Q: What does rev-vdW-DF2 give for TiTe [P4/nmm] (remark: doubtful: it relaxed to a cell whose proportions differ from the given one's by over 8%)?
A: The atomic volume is 22.2 Å³ per atom.
When TiTe (P63/mmc) is measured, the volume is 20.34 Å³/atom (diffraction).

Task: estimate the r²SCAN result for Ir substituting for Mn in full-Heusler Co$_{2}$MnSi (sublattice concentration 1/8) (remark: doubtful: it includes the strain energy of another functional's geometry).
Answer: substitution energy E$_{sub}$ 1.96 eV

Task: estimate the GGA-PBEsol result for tetragonal SbScSe [P4/nmm].
Answer: atomic volume 23.2 Å³ per atom

Q: What does GGA-PBEsol give for a (001) film of Pd8Al (about 8 Å thick, with In for the outermost Al)?
A: The calculated bandgap energy is 0.00 eV.

Task: estimate the HSE06 result for the (11-20) face of trigonal Ag$_{3}$Au$_{2}$La$_{4}$ [P-3m1] (slab thickness = 10.2 Å).
Answer: calculated bandgap energy 0.00 eV

Q: What does r²SCAN give for tetragonal Li$_{2}$Pd$_{9}$W [P4/mmm]?
A: The unit cell dimension a is 3.887 Å, the c-axis lattice parameter is 11.57 Å, the calculated density is 10.98 g/cm^3, the mean nearest-neighbor separation is 2.705 Å and the mean interatomic distance between lithium and its 12 nearest neighbouring atoms is 2.754 Å.

Task: estimate the HSE06 result for the (100) surface of Mg6AuZn [I4/mmm] (4.6 Å film).
Answer: density of states within about 0.2 eV of the Fermi energy 0.350 states/eV per atom

Q: What does GGA-PBEsol give for a neutral missing Al atom in tetragonal AlAu$_{3}$Mn$_{2}$ [P4mm] (24-atom cell, chemical potentials of the pure elements)?
A: The defect formation enthalpy ΔH$_{f}$ is 1.14 eV.